DFT-HSE06 run on In7Pb5 [Pmm2], +2.25% biaxial strain in the (001) plane finished: calculated band-gap energy = 0.00 eV
DFT-HSE06 run on In4N3P [Cm] finished: calculated band-gap energy = 0.00 eV
DFT-PBEsol run on KRhF6 [R-3], +2% biaxial strain in the (10-10) plane, other dimensions held finished: calculated band-gap energy = 0.00 eV
SCAN+rVV10 run on ScC2 [C2/m] finished: calculated band-gap energy = 0.00 eV
MS2 run on TiFe3Al2 [P4/mmm] finished: calculated band-gap energy = 0.00 eV
DFT-PBEsol run on Sn3S [Pmm2], +1% biaxial strain in the (001) plane finished: calculated band-gap energy = 0.00 eV
HSEsol run on ZnPtAg3 [Cm] finished: calculated band-gap energy = 0.00 eV
DFT-HSE06 run on NiSi (nickel monosilicide) [C2/m] finished: calculated band-gap energy = 0.00 eV [measured: NiSi (Pnma): band gap 0 eV (metallic, no gap)]
DFT-HSE06 run on Nb8Re [I4/mmm], at 4 GPa finished: calculated band-gap energy = 0.00 eV
HSE06+D3(BJ) run on C6H2Cl2N2O [P212121] finished: calculated band-gap energy = 2.91 eV
HSE06+D3(BJ) run on C7H5Br2NO2 [P-1], -1% uniaxial strain along [010] finished: calculated band-gap energy = 3.67 eV
evGW@r2SCAN run on CaAgAuSiTe3Se [P1] finished: calculated band-gap energy = 2.27 eV
TM run on Cr8Al [C2/m], on the lattice of V8Al finished: calculated band-gap energy = 0.00 eV
DFT-HSE06 run on PbHfSiO5 [C2/c], +1.5% biaxial strain in the (100) plane, other dimensions held finished: calculated band-gap energy = 4.69 eV
DFT-r2SCAN run on Mg2NiS4 [Imma] (remark: doubtful) finished: calculated band-gap energy = 0.00 eV
mTASK run on NbI5 [P-1] finished: calculated band-gap energy = 1.27 eV [measured: NbI5 (phase not stated): band gap 1.0 eV]
WC run on RuGeO4 [Cmmm], on the lattice of RuWO4 finished: calculated band-gap energy = 0.00 eV
DFT-HSE06 run on Pb2CrWO6 [Fm-3m], -1.6% uniaxial strain along [110] finished: calculated band-gap energy = 0.00 eV
r2SCAN+D3(BJ) run on C10H2Cl2O2S2 [P21/c], at 4 GPa finished: calculated band-gap energy = 0.47 eV
LAK run on C7H8N4Te [P21], -1% biaxial strain in the (010) plane finished: calculated band-gap energy = 1.87 eV
mBEEF run on Sn2SiSSe5 [P3m1], on the lattice of Sn2GeSSe5 finished: calculated band-gap energy = 0.78 eV
DFT (LDA) run on InGa4As3Bi2 [R3m], on the lattice of InGa4As3Sb2 finished: calculated band-gap energy = 0.00 eV
AM05+U run on CsGdSeS [P2/m] finished: calculated band-gap energy = 1.61 eV
DFT-HSE06 run on beta-lithium orthophosphate [Pmn21] finished: calculated band-gap energy = 7.84 eV [measured: Li3PO4 (Pnma): optical gap 8.37 eV (single crystal, 78 K, optical absorption edge at K = 100 cm-1)]
LAK run on Ca5B3O9F [Cm], +6.75% shear strain between [100] and [010] finished: calculated band-gap energy = 4.93 eV
DFT-r2SCAN run on Hf2TaPdSi4 [Pmm2] finished: calculated band-gap energy = 0.00 eV
DFT-r2SCAN run on MnZnGa4O8 [F-43m], +2% biaxial strain in the (111) plane finished: calculated band-gap energy = 1.18 eV
DFT-HSE06 run on ZnInPS [R3m] finished: calculated band-gap energy = 1.70 eV
TPSSh run on Sr4PbO5 [I4/mmm] finished: calculated band-gap energy = 1.38 eV
SCAN+rVV10 run on Pb2MgSe3 [Immm] finished: calculated band-gap energy = 0.74 eV
DFT-HSE06 run on CaNiSn [P4/nmm], +2% uniaxial strain along [001] finished: calculated band-gap energy = 0.00 eV
HSEsol run on BeZnSi2As4 [C2] finished: calculated band-gap energy = 1.62 eV